DFT results

vdW-DF-cx run on K5CuSb2 (R-3m), +2.4% biaxial strain in the (0001) plane (remark: doubtful) finished: mh* (harmonic average over directions) = 1.065 m₀
GGA-PBEsol run on NbMnFe4 (P-6m2, #187) finished: magnetization M = 1.6 μB/atom
GGA-PBE run on Pb3SnRu2O9 (P4/mmm, #123), +1.5% biaxial strain in the (110) plane finished: maximum spin magnetic moment on a single atom = 1.294 Bohr magnetons
LDA (VWN) run on CuPt-ordered InGaSb2 (R3m) finished: N(EF) = 0.018 states/eV per atom
GGA-PBE run on ScGe2SbS5, two-dimensional crystal, -2% biaxial strain in its plane finished: mean NN distance = 2.626 Å, z_max − z_min of the atomic positions = 12.70 Å, shortest Sc nearest-neighbour distance = 2.479 Å, distance from Sc to its farthest first-shell neighbor = 2.764 Å
EAM (force field) run on Fe4Co2PtNi (Amm2), -3.6% uniaxial strain along [100], other dimensions held (remark: doubtful: it relaxed to a cell whose proportions differ from the given one's by over 8%) finished: energy difference ΔE with respect to the unstrained lattice = 11.52 meV atom⁻¹, longitudinal stress in uniaxial tension (+) or compression (−) = -9.147 GPa
GGA-PBE run on WMoO6 (P21), -1% biaxial strain in the (001) plane finished: energy difference ΔE with respect to the unstrained lattice = 1.275 meV atom⁻¹, mean biaxial stress (tension positive) = 0.545 GPa
GGA-PBEsol run on V2S5 (I4/mmm, #139) finished: electronic density of states near the Fermi level (within about 0.2 eV) = 0.672 states/eV per atom
SevenNet-l3i5 (machine-learned potential) run on SnGeSi (C2/m, #12), +0.5% biaxial strain in the (001) plane finished: energy difference ΔE with respect to the unstrained lattice = 0.351 meV atom⁻¹, mean biaxial stress (tension positive) = 0.437 GPa
SCAN run on TiMoRh3Co3 (P4mm) finished: electronic density of states near the Fermi level (within about 0.2 eV) = 0.612 states/eV per atom
GGA-PBEsol run on CaAl2Ge2 (P-3m1, #164) finished: electronic density of states near the Fermi level (within about 0.2 eV) = 0.124 states/eV per atom, free-carrier plasma energy averaged over all directions = 2.069 eV, intraband plasma frequency ωp (E ∥ ab) = 2.294 eV, Drude ħω_p (c-axis component) = 1.522 eV, direction-averaged ρλ = 61.92 10⁻¹⁶ Ω m², ab-plane ρ × λ = 52.09 10⁻¹⁶ Ω m²
GGA-PBEsol run on MnP-type FeP, +1.5% biaxial strain in the (001) plane (remark: doubtful) finished: electronic density of states near the Fermi level (within about 0.2 eV) = 0.284 states/eV per atom
HSE06@PBE run on orthorhombic tridymite (SiO2) (C2221, #20), +1.5% uniaxial strain along [010] finished: calculated lowest direct bandgap = 7.409 eV; vs experiment: unstrained SiO2 (P42/mnm): optical gap = 8.75 eV (single crystal, 290 K, optical absorption threshold)
GW (G0W0 from LDA) run on cubic SrTiO3 (Pm-3m) finished: calculated band-gap energy = 3.4 eV; vs experiment: band gap = 3.3 eV (perovskite)
GGA-PBEsol run on CdSe (P63mc, #186), on the lattice of CdS finished: mh* (harmonic average over directions) = 0.174 m₀; vs experiment: unstrained CdSe (wurtzite, P63mc): hole mass = 0.63 m_e (density-of-states, valence band v1)
GGA-PBEsol run on LaScTa2O8 (Cm, #8) (remark: doubtful) finished: mh* (harmonic average over directions) = 4.227 m₀
GW (G0W0 from PBE) run on InGaO3 (R-3, #148), at 16 GPa finished: calculated lowest direct bandgap = 4.051 eV; vs experiment: InGaO3 (β-Ga2O3 type, C2/m) at ambient pressure: band gap = 3.3 eV (approximate)
PET-OMat-S (machine-learned potential) run on LiY2ZnIn2 (P-6m2, #187) finished: cell volume per atom = 23 Å³ per atom
GGA-PBEsol run on CoNi2Cu2 (R3m), at 10 GPa finished: magnetization M = 0.4 μB/atom
LDA run on Sc2InGaO6 (R3, #146) finished: calculated band-gap energy = 3.0 eV
PET-MAD-S 1.6 (machine-learned potential) run on CdZnO2 (Cm), -0.5% uniaxial strain along [010] finished: cell volume per atom = 14 Å³ per atom
PBE+D3(BJ) run on Al2SeS (P-6m2, #187) finished: bulk modulus B = 33 GPa
GGA-PBE run on Sn2Si3O10 (C2) (remark: doubtful: it relaxed to a cell whose proportions differ from the given one's by over 8%) finished: calculated lowest direct bandgap = 3.024 eV
revPBE run on Nb2VRe (P2/m, #10) finished: electronic density of states near the Fermi level (within about 0.2 eV) = 0.758 states/eV per atom, Fermi velocity averaged over the Fermi surface = 5.036 10⁵ m/s
r²SCAN run on Cu3Al (Pmmn, #59), -1% biaxial strain in the (001) plane finished: distance from Al to its farthest first-shell neighbor = 2.597 Å, perpendicular strain ε⊥ along the (001) normal = 0.882 %
PW91 run on Au (Fm-3m, #225) finished: electronic density of states near the Fermi level (within about 0.2 eV) = 0.292 states/eV per atom, Fermi velocity averaged over the Fermi surface = 13.31 10⁵ m/s
GGA-PBEsol run on Ru3Co (Imm2, #44), -1.5% uniaxial strain along [010] finished: distance from Co to its farthest first-shell neighbor = 2.681 Å, ⟨ε⊥⟩ = 0.411 %
GGA-PBEsol run on tetragonal Ru2Si3 (P-4c2, #116), -1.5% uniaxial strain along [001] finished: cell volume per atom = 14 Å³ per atom; vs experiment: unstrained Ru2Si3 (P-4c2): volume = 13.47 Å³/atom (diffraction)
WC run on ZrVSi2 (Pmc21) finished: calculated band-gap energy = 0.0 eV
r²SCAN run on Sr2HfZrO6 (P4mm, #99) finished: ΔEf = -3.7 eV atom⁻¹
LDA run on ZrS3 (P21/m, #11) finished: cell volume per atom = 20 Å³ per atom
GGA-PBE run on rock salt MgO, +1% biaxial strain in the (001) plane finished: lowest ω_opt(Γ) (< 0 if imaginary) = 335.1 cm-1, mean high-frequency relative permittivity = 3.257, direction-averaged n(0) = 1.805, birefringence (ne − no) = -0.011; vs experiment: unstrained MgO (Fm-3m): refractive index = 1.74 (at 589 nm); unstrained MgO (NaCl type, Fm-3m): electronic permittivity = 2.95 (infrared reflectivity oscillator fit)